Computed values

In2GaAl2N5 (indium gallium aluminum nitride) (I-4m2, no. 119) by DFT-PBEsol (remark: without LO-TO splitting) => highest optical phonon frequency at Γ 731 1/cm
Ag-Al compound AgAl5 (P-3m1, no. 164) by PET-OMat-S (machine-learned potential) (remark: without LO-TO splitting) => highest optical phonon frequency at Γ 315 1/cm
C6F4S4 (P21/c) by rVV10 (remark: without LO-TO splitting) => highest optical phonon frequency at Γ 1655 1/cm
Ta-W-Mo compound Ta6W5Mo (Immm, no. 71) by MACE-MPA-0 (machine-learned potential) (remark: without LO-TO splitting) => highest optical phonon frequency at Γ 198 1/cm
InGa5P6 (Pmm2) by GFN1-xTB (tight binding) (remark: without LO-TO splitting) => highest optical phonon frequency at Γ 353 1/cm
CsAlS2 (R-3m) by MACE-MPA-0 (machine-learned potential) (remark: without LO-TO splitting) => highest optical phonon frequency at Γ 379 1/cm
Pb2 Se6 Te1 (P-31m, no. 162) by rev-vdW-DF2 (remark: without LO-TO splitting) => highest optical phonon frequency at Γ 150 1/cm
Ge2 S3 Sn4 Te3 (P2/m, no. 10) by PET-MAD-S 1.6 (machine-learned potential) (remark: without LO-TO splitting) => highest optical phonon frequency at Γ 193 1/cm
Zr3GaC (zirconium gallium carbide) (Cmcm, no. 63) by MACE-MPA-0 (machine-learned potential) (remark: without LO-TO splitting) => highest optical phonon frequency at Γ 408 1/cm
C4H14F2CoN2O6 (P2_1/c, no. 14) by PET-OMat-S (machine-learned potential) (remark: without LO-TO splitting) => highest optical phonon frequency at Γ 3687 1/cm
Cs4 Cu2 P1 Sb1 (Amm2, no. 38) by PET-OMat-S (machine-learned potential) (remark: without LO-TO splitting) => highest optical phonon frequency at Γ 339 1/cm
Ba-Ag-Ga compound BaAgGa2 (Cmcm, no. 63) by DFT-PBEsol (remark: without LO-TO splitting) => highest optical phonon frequency at Γ 184 1/cm
C36H30N4 (P-1) by rVV10 (remark: without LO-TO splitting) => highest optical phonon frequency at Γ 3131 1/cm
C23H25NO4 (P-1, no. 2), at 2 GPa by rVV10 (remark: doubtful: the cell isn't fully relaxed; without LO-TO splitting) => highest optical phonon frequency at Γ 3175 1/cm
Ge5 N8 Sn1 (F-43m, no. 216) by PET-OMAD-S (machine-learned potential) (remark: without LO-TO splitting) => highest optical phonon frequency at Γ 879 1/cm
Al1 As5 B1 Ga3 (R3m, no. 160) by PET-OMAD-S (machine-learned potential) (remark: without LO-TO splitting) => highest optical phonon frequency at Γ 621 1/cm
Au2CdGeSe2Te2 (Fmm2) by PET-OMAD-S (machine-learned potential) (remark: without LO-TO splitting) => highest optical phonon frequency at Γ 220 1/cm
Ge2 Hg2 Si1 (Cm, no. 8) by PET-OMAD-S (machine-learned potential) (remark: without LO-TO splitting) => highest optical phonon frequency at Γ 374 1/cm
Rb2AuCuTe2 (C2/m) by DFT-PBEsol (remark: without LO-TO splitting) => highest optical phonon frequency at Γ 274 1/cm
Ag3 C6 Cd1 K1 N6 (P312, no. 149) by MACE-MPA-0 (machine-learned potential) (remark: doubtful: it relaxed to a cell whose proportions differ from the given one's by over 8%; without LO-TO splitting) => highest optical phonon frequency at Γ 2203 1/cm; vs measured: highest zone-centre phonon = 2167 cm⁻¹ (295 K, Raman spectroscopy)
C7H13Cl2N (P2_12_12_1, no. 19) by rVV10 (remark: without LO-TO splitting) => highest optical phonon frequency at Γ 3051 1/cm
B1 chromium monocarbide, -2% biaxial strain in the (001) plane by DFT-PBEsol (remark: without LO-TO splitting) => highest optical phonon frequency at Γ 552 1/cm
Fe-Co-Pd compound FeCoPd (Pnma, no. 62) by PET-OMat-S (machine-learned potential) (remark: without LO-TO splitting) => highest optical phonon frequency at Γ 263 1/cm
CoNi2Pd2 (I4/mmm) by EAM (force field) (remark: without LO-TO splitting) => highest optical phonon frequency at Γ 278 1/cm
ScPt2Si2 (scandium platinum silicide) (I4/mmm, no. 139) by MACE-MPA-0 (machine-learned potential) (remark: without LO-TO splitting) => highest optical phonon frequency at Γ 476 1/cm
KSrAs (potassium strontium arsenide) (P4/nmm, no. 129) by PET-OMAD-S+D3(BJ) (machine-learned potential) (remark: without LO-TO splitting) => highest optical phonon frequency at Γ 170 1/cm
Fe2CoPd (P-6m2) by EAM (force field) (remark: without LO-TO splitting) => highest optical phonon frequency at Γ 274 1/cm
AgBiS2 (silver bismuth sulfide) (P4mm, no. 99) by MACE-MPA-0 (machine-learned potential) (remark: without LO-TO splitting) => highest optical phonon frequency at Γ 278 1/cm
Cr-Mn-Al compound Cr2Mn4Al3 (P-3m1, no. 164) by PET-OMat-S (machine-learned potential) (remark: without LO-TO splitting) => highest optical phonon frequency at Γ 432 1/cm
Ag1 I1 Ni2 O6 (R3, no. 146) by PET-OMat-S (machine-learned potential) (remark: not the ground state; without LO-TO splitting) => highest optical phonon frequency at Γ 614 1/cm
C1 K2 P2 (C2/m, no. 12) by optB88-vdW (remark: without LO-TO splitting) => highest optical phonon frequency at Γ 1275 1/cm
Mg-La-Ag-Ga compound MgLaAgGa2 (I-4m2, no. 119) by PET-MAD-S 1.6 (machine-learned potential) (remark: without LO-TO splitting) => highest optical phonon frequency at Γ 237 1/cm